{"formula": "InAg2Au", "sg": "P3m1", "xc": "GGA-PBEsol", "DOS within ~0.2 eV of EF [states/eV per atom]": 0.222, "mean magnitude of the group velocity on the Fermi surface [10⁵ m/s]": 11.03, "VRH shear modulus G [GPa]": 24.33, "VRH-averaged elastic modulus E [GPa]": 67.76, "elastic constant C11 [GPa]": 122.3, "elastic constant C12 [GPa]": 89.21}
{"formula": "B1 NaCl", "case": "uniaxial [110] strain of -0.8%", "xc": "HSE06@PBE", "calculated minimum direct band gap [eV]": 6.484, "measured": "unstrained NaCl (NaCl structure, Fm-3m): band gap = 8.5 eV (approximate value)"}
{"formula": "CaAl2Si2-type Mg2BaAs2", "xc": "GLLB-SC", "directional harmonic mean hole mass ⟨1/mh*⟩⁻¹ [m₀]": 0.331}
{"formula": "γ-AlTi", "sg": "P4/mmm", "xc": "r²SCAN", "(ρλ)_ab [10⁻¹⁶ Ω m²]": 8.543, "(ρλ)_c [10⁻¹⁶ Ω m²]": 10.63}
{"formula": "beta-PbLi", "sg": "Pm-3m", "xc": "LDA", "DOS within ~0.2 eV of EF [states/eV per atom]": 0.327, "mean magnitude of the group velocity on the Fermi surface [10⁵ m/s]": 14.45}
{"formula": "RhPd", "sg": "P4/mmm", "xc": "r²SCAN", "remark": "doubtful: it includes the strain energy of another functional's geometry", "mixing enthalpy (reference states: Pd and Rh, both in space group Fm-3m) [meV/atom]": 112.8}
{"formula": "Al4SbP3", "sg": "P-43m", "xc": "r²SCAN", "remark": "doubtful: it includes the strain energy of another functional's geometry", "mixing enthalpy with respect to F-43m AlP and F-43m AlSb [meV/atom]": 63.97}
{"formula": "Al2WHf3C2", "sg": "P3m1", "xc": "r²SCAN", "K0 [GPa]": 162}
{"formula": "PtCuAl", "sg": "P3m1", "xc": "SevenNet-0 (machine-learned potential)", "K0 [GPa]": 153}
{"formula": "anti-rutile Ti2N", "xc": "GGA-PBEsol", "ρph(300 K) in the ab plane [μΩ-cm]": 32.26, "phonon-limited electrical resistivity ρc at 300 K [μΩ-cm]": 12.38, "electron-phonon coupling constant λ": 0.317, "electron mean free path at 300 K [nm]": 6.363}
{"formula": "ZnGeN2", "sg": "R-3m", "xc": "GGA-PBE", "atomic volume [A^3/atom]": 9.9, "measured": "ZnGeN2 (Pna21): volume = 11.40 Å³/atom (diffraction)"}
{"formula": "zincblende SiC", "case": "under 10 GPa pressure", "xc": "SCAN", "me* [m₀]": 0.29, "measured": "SiC (zincblende, F-43m) at ambient pressure: electron mass = 0.31 m_e"}
{"formula": "SnCs2Br2Cl4", "sg": "I4/mmm", "xc": "optB88-vdW", "remark": "doubtful", "directional harmonic mean hole mass ⟨1/mh*⟩⁻¹ [m₀]": 1.322}
{"formula": "β-Ga2O3", "sg": "C2/m", "xc": "MACE-MPA-0 (machine-learned potential)", "atomic volume [A^3/atom]": 10.9, "measured": "volume = 10.44 Å³/atom (273 K, diffraction)"}
{"formula": "A15 Ta3Sb", "xc": "GGA-PBEsol", "K0 [GPa]": 204}
{"formula": "Cd2BeSe3", "sg": "I-4m2", "xc": "GGA-PBEsol", "remark": "doubtful", "⟨ε∞⟩": 7.421, "polarization-averaged long-wavelength refractive index": 2.724}
{"formula": "rocksalt ScAs", "case": "-1% (001) biaxial strain", "xc": "GGA-PBE", "atomic volume [A^3/atom]": 20.3, "measured": "unstrained ScAs (Fm-3m): volume = 20.39 Å³/atom (diffraction)"}
{"formula": "ScLiS2", "sg": "R-3m", "xc": "GGA-PBEsol", "elastic constant C33 [GPa]": 92.51, "elastic constant C44 [GPa]": 30.71, "Poisson's ratio (Voigt–Reuss–Hill average)": 0.226, "polycrystalline longitudinal sound velocity [km/s]": 6.360, "speed of sound (shear waves, polycrystal) [km/s]": 3.786, "θD from the mean sound velocity [K]": 482.9}
{"formula": "AlB2-type ScB2", "sg": "P6/mmm", "case": "under 20 GPa pressure", "xc": "GGA-PBEsol", "atomic volume [A^3/atom]": 9.0, "measured": "ScB2 (P6/mmm) at ambient pressure: volume = 10.08 Å³/atom (diffraction)"}
{"formula": "AuPt3", "sg": "Pm-3m", "xc": "GGA-PBE", "remark": "doubtful", "mixing enthalpy (reference states: Pt and Au, both in space group Fm-3m) [meV/atom]": 60.31}
{"formula": "RuNb2C", "sg": "P6_3/mmc", "xc": "GGA-PBEsol", "mass density [g/cm³]": 9.164, "mean distance to the closest neighbouring atom [angstrom]": 2.310, "unit-cell edge length a [angstrom]": 3.045, "c [angstrom]": 13.49, "average Nb-site bond length (3 nearest neighbors) [angstrom]": 2.164}
{"formula": "GaIn2N3", "sg": "Immm", "xc": "vdW-DF-cx", "directional harmonic mean hole mass ⟨1/mh*⟩⁻¹ [m₀]": 0.648}
{"formula": "BN", "sg": "F-43m", "case": "at 4 GPa", "xc": "GW (G0W0 from PBE)", "calculated band gap Eg [eV]": 6.07, "measured": "BN (cubic, F-43m) at ambient pressure: band gap = 6.0 eV"}
{"formula": "Nb2CuRu", "sg": "P4/mmm", "xc": "MACE-MPA-0 (machine-learned potential)", "elastic constant C44 [GPa]": 60.00, "Poisson's ratio (Voigt–Reuss–Hill average)": 0.350, "polycrystalline longitudinal sound velocity [km/s]": 4.788, "speed of sound (shear waves, polycrystal) [km/s]": 2.302, "θD from the mean sound velocity [K]": 307.5}